Calculated properties

hybrid DFT (HSE06) run on K6GeO8S [P2_1] finished: calculated bandgap = 4.7 eV
DFT (r2SCAN) run on Pt2TeSe [R3m] finished: formation enthalpy = -0.3 eV atom⁻¹
DFT (r2SCAN) run on (100)-oriented half-Heusler BiPdLa surface (remark: may be polar) finished: surface formation energy = 0.8 J/m^2
rev-vdW-DF2 run on N2H8SiF6 [Fm-3m] finished: net magnetization = 0.0 Bohr magnetons per atom
DFT (r2SCAN) run on Ca6MgC7O21 [R-3], temperature: 300 finished: lattice thermal conductivity along the most conductive direction at 300 K (BTE, r2SCAN) = 1.73 W/(m·K), average lattice thermal conductivity κL at 300 K without isotope scattering (Boltzmann transport equation, r2SCAN) = 1.68 W/(m·K), proportion of heat-carrying phonon scattering due to four-phonon interactions in an r2SCAN BTE calculation at 300 K = 34.0 %, Λ50 at 300 K (phonon BTE, r2SCAN) = 12.0 nm, lattice contribution to the thermal conductivity along a at 300 K (Boltzmann transport, r2SCAN functional) = 1.73 W/(m·K), component of the lattice thermal conductivity tensor along b at 300 K (DFT-r2SCAN, BTE) = 1.73 W/(m·K)
DFT (r2SCAN) run on (112)-oriented Os2ReZr6 surface [I4/mcm] finished: surface formation energy = 2.0 J/m^2
DFT (r2SCAN) run on O'3-NiNaO2 [C2/m] finished: bulk modulus K = 131 GPa; vs lab value: bulk modulus = 119.6 GPa (monoclinic Jahn-Teller distorted layered, 290 K, high-pressure neutron powder diffraction)
DFT (r2SCAN) run on K7CsBr2 [R-3m] finished: ρ = 1.48 g/cm3, E_hull (compound itself excluded from the hull) = 29 meV atom⁻¹, E_coh per atom = 1.71 eV atom⁻¹, D(EF) = 0.50 per eV per atom
ensemble Monte Carlo (on r2SCAN's valleys corrected by HSE06) run on GaIn4P5 [I-4m2] finished: mean electron velocity over the first 50 nm of travel (E = 100 kV/cm) = 4.57 10⁷ cm/s, electron drift velocity under an applied field of 100 kV/cm = 0.83 10⁷ cm/s
phonons at Γ and the response to a field (r2SCAN) run on BaPd2O3 [I41/amd], temperature: 900, bands: hse06, carriers: electrons, doping: 19 finished: static dielectric constant used in AMSET = 18.1, effective polar phonon frequency in energy units = 24 meV
r2SCAN+rVV10 run on WSe2 [P-6m2] finished: formation enthalpy = -0.6 eV atom⁻¹; vs lab value: WSe2 (P63/mmc): formation enthalpy = -190 kJ/mol, or -0.64 eV per atom (at 298 K)
r2SCAN+D4 run on NbTa3Te8 [P-3m1] finished: calculated bandgap = 0.0 eV
derived from AMSET without the carriers' screening of phonons (r2SCAN's bands fitted to HSE06's, with spin-orbit coupling), and from the phonons' Boltzmann equation (r2SCAN+rVV10) run on AuS [C2/m], temperature: 300 finished: p-type zT_max at 600 K with κ_lat extrapolated from 300 K = 0.27
HSE06, on the structure from r2SCANh, of the electrons alone, at long wavelengths run on Mo3Ti4Zn3O20 [P2/c] finished: n_HSE06 = 2.301, birefringence at the HSE06 level = 0.189
hybrid DFT (HSE06) run on Hf2OS3 [P2_1/m], carriers: electrons finished: effective mass m* of electrons along the axis of smallest mass from the HSE06 hybrid functional = 0.26 m_e, assured DOS mass md* for electrons from HSE06 = 2.28 m_e, Nv*K* (electrons, HSE06) = 9.3, assured electron complexity factor (HSE06) = 5.6, minimum vertical separation between the two lowest conduction bands near the CBM (HSE06) = 0.03 eV, min[E_CB2(k) − E_CB1(k)] for k near the CBM (HSE06, up to 5 eV) = 0.03 eV
hybrid DFT (HSE06) run on Mg6CBi2 [Fm-3m] finished: calculated bandgap = 0.0 eV